- chalcopyrite AgInSe2 (I-42d), +1.5% biaxial strain in the (110) plane: r2SCANh computed lowest direct bandgap 0.979 eV, strain energy 2.870 meV per atom, average in-plane stress (tensile positive) 1.101 GPa; vs lab value: unstrained AgInSe2 (chalcopyrite, I-42d): band gap 1.24 eV (300 K)
- MgZn4O5 (C2/m): DD-RSH-CAM computed lowest direct bandgap 5.110 eV; vs lab value: Zn0.8Mg0.2O (alloy, Fm-3m): smallest direct gap 4.73 eV (film, abstract says band gap)
- ZnO (P63mc), -0.5% biaxial strain in the (11-20) plane: HSE06 ε_zz (z normal to the (11-20) plane) 0.536 %
- tetragonal B3As2Sb (I-4m2, no. 119), under biaxial strain of -1% in the (001) plane: PBEsol computed lowest direct bandgap 0.876 eV
- tetragonal YRu2P2 (I4/mmm, no. 139), cell parameters taken from ScRu2P2: r2SCAN density of states within about 0.2 eV of the Fermi energy 0.336 states/eV per atom
- orthorhombic Sr2Y2LiAgSe6 (Amm2, no. 38): HSE06 E_form -1.86 eV/atom
- orthorhombic W2CuRh (Pmm2, no. 25): HSE06 E_form 0.13 eV/atom
- tetragonal Na2CsNbO4 (I-42m, no. 121), under biaxial strain of -3% in the (001) plane: PET-OMAD-S (machine-learned potential) (remark: without LO-TO splitting) highest Γ-point phonon frequency 796 1/cm